DFT results

Calculations on a neutral Ni-on-Cu antisite (NiCu) (site 2 of 3) in Ni4Cu3Al (space group Pmm2, orthorhombic) (32-atom simulation cell, with respect to the elemental phases) with PBEsol yield a formation energy E_f of -0.30 eV. Calculations on a Ta2NbW5(100) slab (space group I4/mmm, tetragonal) (9.0 Å thick layer) with HSE12s (remark: doubtful) yield a density of electronic states g(E) within roughly 0.2 eV on either side of the Fermi level of 0.474 states/eV per atom. Calculations on an atomically thin sheet of BaBi2O4 (space group R-3m, rhombohedral) (2-layer-thick film) with PBEsol+D3(BJ) yield an ionisation energy of 4.58 eV. Calculations on a neutral Hf-on-Sn antisite in Hf6RhSn2 (space group P-62m) (27-atom cell) with HSE06 yield a density of electronic states g(E) within roughly 0.4 eV on either side of the Fermi level of 0.620 states/eV per atom. Calculations on a MnFeCoNi(11-20) slab (space group P3m1, trigonal) (3.7 Å thick layer) with r²SCAN yield a work function φ of 3.76 eV. With PBEsol, we obtain for an Ag-on-Ir substitution (AgIr) (site 1 of 2) in CrRuIr6 (space group P4/mmm, tetragonal) (sublattice concentration 1/24) a density of electronic states g(E) within roughly 0.4 eV on either side of the Fermi level of 0.960 states/eV per atom, a spin polarization around the Fermi energy of 4.22 %, a total magnetization of the cell of 4.612 Bohr magnetons and a maximum atom-resolved spin moment of 1.581 Bohr magnetons. With r²SCAN, we obtain for a CsCrSe2(11-20) slab (space group R-3m, rhombohedral) (9.6 Å thick layer) a maximum atom-resolved spin moment of 3.204 Bohr magnetons. Calculations on an In-on-Au substitution (In_Au) in A15 V3Au (sublattice concentration 1/8) with r2SCAN+D3(BJ)-ATM yield a substitutional energy of 0.49 eV. With LDA, we obtain for Zr4InN3 (space group P63/mmc, hexagonal) a density of electronic states g(E) within roughly 0.4 eV on either side of the Fermi level of 0.285 states/eV per atom. Calculations on a PbCd2Se3(010) slab (space group C2/c, monoclinic) (18.5 Å thick layer) with r2SCAN+rVV10 yield a surface energy σ of 0.52 J/m^2. With r²SCAN, we obtain for TaV3O10 (space group P1) a V/N of 10.7 Å³ per atom. Calculations on MgCd2Se3 (space group P-3m1, trigonal) with PBEsol yield a heat of formation of -0.72 eV atom⁻¹. Calculations on a Zr2AgAl(100) slab (space group I4/mmm, tetragonal) (4.3 Å thick layer) with r²SCAN yield a density of electronic states g(E) within roughly 0.2 eV on either side of the Fermi level of 1.690 states/eV per atom. With EAM (force field), we obtain for Ti2Ni3Cu3 (space group R32, rhombohedral) a B_0 of 106 GPa. With TM, we obtain for CsVAs2S7 (space group C2) (remark: doubtful: it includes the strain energy of another functional's geometry) a heat of formation of -0.54 eV atom⁻¹. With HSE12, we obtain for an ordered PbSe0.5Te0.5(110) slab (space group P2/m, monoclinic) (11.5 Å thick layer) a theoretical VBM–CBM gap of 1.30 eV. In experiments on bulk PbSe0.5Te0.5 (alloy, Fm-3m), the band gap is 0.3 eV (300 K, optical gap). With LDA, we obtain for an ordered Cd0.2Hg0.8S0.4Se0.6(100) slab (space group Imm2, orthorhombic) (4.3 Å thick layer) a theoretical lowest direct band-gap energy E_dir of 1.192 eV. With r2SCAN+rVV10, we obtain for a sheet of CrGa2S4 (space group P-3m1) (1 layer) (remark: doubtful) a cleavage energy of 0.28 J/m^2. Calculations on the (010) surface of GeSiCSn (space group Pmm2) (5.6 Å film) with r2SCAN+D3(BJ) (remark: doubtful) yield a work function φ of 4.69 eV. With PET-OMAD-S (machine-learned potential), we obtain for CuAu3Ag2In4Sn2 (space group Fmm2) an arithmetic mean of the Voigt and Reuss shear moduli of 13.38 GPa, a Young's modulus (Voigt–Reuss–Hill average) of 37.88 GPa, a highest Gamma-point phonon wavenumber of the calculated cell of 177.6 1/cm, an enthalpy of mixing ΔH_mix from the P-4m2 end members Au2AgIn2Sn and Cu2AgIn2Sn of 0.139 meV per atom, a Poisson's ratio from the Hill-averaged bulk and shear moduli of 0.415 and a polycrystalline longitudinal elastic wave velocity v_l of 3.049 km/s. Calculations on a Ti5Ru4Al(110) slab (space group P4/mmm, tetragonal) (8.7 Å thick layer) with MGGAC yield a work function φ of 4.75 eV. With r²SCAN, we obtain for a Ni-on-Si substitution (NiSi) in gamma-pentaniobium trisilicide (sublattice concentration 1/12) a lattice parameter along the a axis of 7.545 Å, a c-axis length of 5.239 Å, an average distance from the dopant site to its 11 nearest neighbors of 2.725 Å and a change in cell volume per atom of -0.253 %. Calculations on an Ir2Pt(0001) slab (space group P-3m1, trigonal) (20.0 Å thick layer) with HISS yield a density of electronic states g(E) within roughly 0.2 eV on either side of the Fermi level of 0.814 states/eV per atom. Calculations on a Pt-on-Cd substitution (PtCd) in zinc-blende cadmium telluride (space group F-43m, cubic) (sublattice concentration 1/16) with PET-OMat-S+D3(BJ) (machine-learned potential) yield a substitutional energy of 1.79 eV.